{"formula": "K3W2Cl9", "sg": "R3", "xc": "r2SCAN", "atomic volume [Å3/atom]": 26.2, "lab value": "K3W2Cl9 (P63/m): volume = 25.86 Å³/atom (diffraction)"}
{"formula": "ZnMn2PN4", "sg": "I-42m", "xc": "r2SCAN", "atomic volume [Å3/atom]": 10.9}
{"formula": "ScWN3", "sg": "Pna2_1", "xc": "r2SCAN", "atomic volume [Å3/atom]": 11.0}
{"formula": "defect chalcopyrite ZnIn2Te4", "xc": "HSEsol", "atomic volume [Å3/atom]": 32.8}
{"formula": "Mg4Fe3O7", "sg": "R-3m", "xc": "r²SCAN+rVV10", "atomic volume [Å3/atom]": 9.4}
{"formula": "KNaO", "sg": "I4122", "xc": "r2SCAN", "atomic volume [Å3/atom]": 18.4}
{"formula": "Au3Al4", "sg": "I-43d", "xc": "PBE", "atomic volume [Å3/atom]": 17.4}
{"formula": "MnRhGe", "sg": "P-62m", "xc": "r2SCAN", "atomic volume [Å3/atom]": 14.8, "lab value": "MnRhGe (Ima2): volume = 14.71 Å³/atom (diffraction)"}
{"formula": "Cs3PdPb5Te", "sg": "P2_1/m", "xc": "r²SCAN+rVV10", "atomic volume [Å3/atom]": 40.9}
{"formula": "filled skutterudite CeFe4P12", "xc": "r2SCAN", "atomic volume [Å3/atom]": 13.8}
{"formula": "HfAu", "sg": "P4/nmm", "xc": "r2SCAN", "atomic volume [Å3/atom]": 19.3}
{"formula": "MgFe2TeCl4", "sg": "C2", "xc": "r²SCAN+U", "atomic volume [Å3/atom]": 23.6}